First-principles data

- tetragonal LaYCuO4 (I4mm), neutral point defect Va_La, 35 atoms/cell: PBEsol N(E) within ~0.4 eV of EF 0.486 states/eV per atom
- Al2TeS, sheet: LDA (remark: doubtful) ionization potential (IP) 5.01 eV
- rhombohedral K2RbAu3Sb2 (R3m): r²SCAN+D3(BJ) ΔHf -0.51 eV atom⁻¹
- trigonal CoNi2Si6(11-20) (P-3m1), thickness t = 5.7 Å: PET-OMat-S (machine-learned potential) surface energy σ 1.44 J m-2
- tetragonal GaAl4P5 (I-4m2): r2SCAN calculated smallest direct gap 2.024 eV
- orthorhombic AgCuNiSn (Pmm2), point defect In_Sn (site 2 of 2), 12.5% In substitution: PBE a-axis lattice constant 4.449 Å, lattice constant b 5.470 Å, unit-cell edge length c 5.129 Å, ⟨d⟩ from the doped site to its 12 NNs 2.826 Å, atomic volume change ΔΩ/Ω0 -0.067 %
- MgFe2O3, (001) film, about 13 Å thick, with Co for the outermost Fe: PBE+D2 magnetic moment per atom 1.14 μ_B/atom
- Ge2S3Se (R-3m): LDA (remark: doubtful) N(E) within ~0.4 eV of EF 0.218 states/eV per atom
- rhombohedral antimony(0001), thickness t = 11.0 Å: LDA work function 4.56 eV [experimental value: Sb (rhombohedral, R-3m): work function = 4.6 eV]
- alpha-gallium(III) oxide(0001), thickness t = 6.8 Å: PBE average distance from each atom to its closest neighbor 1.887 Å, separation of the film's two opposite outermost atomic planes 4.560 Å, shortest nearest-neighbor distance 1.798 Å
- CdAs (Pbca), (010) surface, 3.9 Å film: HSE06@PBE calculated band gap 1.30 eV
- B20 CoGe (P213), As substituting for Ge, 1 in 16: PBE a-axis lattice constant 4.640 Å, ⟨d⟩ from the doped site to its 13 NNs 2.671 Å, atomic volume change ΔΩ/Ω0 0.254 %
- monoclinic Sc3In2GaN6(010) (C2/m), thickness t = 14.4 Å: PET-OMat-S (machine-learned potential) surface energy σ 1.75 J m-2
- monoclinic CdSnCl4 (C2/m), 2D slab, 2-layer slab: HSE06@PBE ionization potential (IP) 7.35 eV
- hexagonal Sr2PtAgAs2 (P-6m2), neutral point defect Ag_As (next to 3 Ag), 24 atoms/cell: PBEsol average outward relaxation of the first-neighbor shell around the defect 0.138 Å, maximum atomic displacement in the host lattice 0.138 Å
- trigonal In2Ga3AlN6 (P3m1), point defect C_N (site 6 of 6), 1 of 24 replaced: r²SCAN+D3(BJ) (remark: doubtful: it includes the strain energy of another functional's geometry) ΔE_sub 3.57 eV
- tetragonal SnSi(100) (I-4m2), thickness t = 13.4 Å: PBE N(E) within ~0.2 eV of EF 0.525 states/eV per atom
- AuCuSb2 (P-3m1), (10-10) surface, 14.9 Å film: PBEsol N(E) within ~0.2 eV of EF 0.350 states/eV per atom
- monoclinic InAl2Sb3 (Cm), neutral point defect Al_In, 30 atoms/cell: HSE06@PBE calculated largest gap near EF 1.543 eV, calculated gap between the highest occupied and lowest unoccupied levels 1.543 eV
- monoclinic gallium telluride (C2/m), neutral point defect Va_Te (site 3 of 3), Ga-rich case, periodic cell with 36 atoms: PBE+D3(BJ) formation energy 1.76 eV
- rhombohedral BaSrCuO2Br(11-20) (R3m), thickness t = 8.2 Å: HSE06 calculated band gap 2.88 eV
- rhombohedral Ag2In(11-20) (R-3m), thickness t = 4.7 Å: PBE work function 4.32 eV
- Al5PAs4 (Cm), Ge substituting for As (site 2 of 2), 1 in 12: PBE a-axis lattice constant 6.959 Å, lattice constant b 20.17 Å, unit-cell edge length c 4.016 Å, ⟨d⟩ from the doped site to its 4 NNs 2.467 Å, atomic volume change ΔΩ/Ω0 0.339 %
- tetragonal hafnium titanate (HfTiO4) (I-4m2), (100) facet, thickness t = 7.8 Å: PBE E_vac − E_CBM 3.89 eV
- orthorhombic Ba2CuO3 (Immm): PBEsol volume per atom 16.7 Å3/atom
- B3N2As (C2/m), (100) surface, 10.8 Å film: PBE average distance from each atom to its closest neighbor 1.595 Å, separation of the film's two opposite outermost atomic planes 9.020 Å, shortest nearest-neighbor distance 1.442 Å
- tetragonal CoCuAl (I4mm): PET-OMat-S (machine-learned potential) ΔHf -0.21 eV atom⁻¹
- orthorhombic CeLaTe6 (Amm2), 2D slab, 2-layer slab: LDA (remark: doubtful) work function 5.07 eV
- AuGa (Pnma): PET-MAD-S 1.6 (machine-learned potential) volume per atom 17.8 Å3/atom [experimental value: volume = 17.14 Å³/atom (diffraction)]
- monoclinic Mg2Zn3S5 (Cm): r2SCAN a-axis lattice constant 6.732 Å, lattice constant b 3.887 Å, unit-cell edge length c 16.05 Å
- NbV3S4Se4, 2D slab: RPBE (remark: doubtful) work function 5.33 eV
- wolframite-type ScTaO4 (P2/c): PBEsol mean nearest-neighbour (NN) distance of tantalum for a coordination number of 6 2.003 Å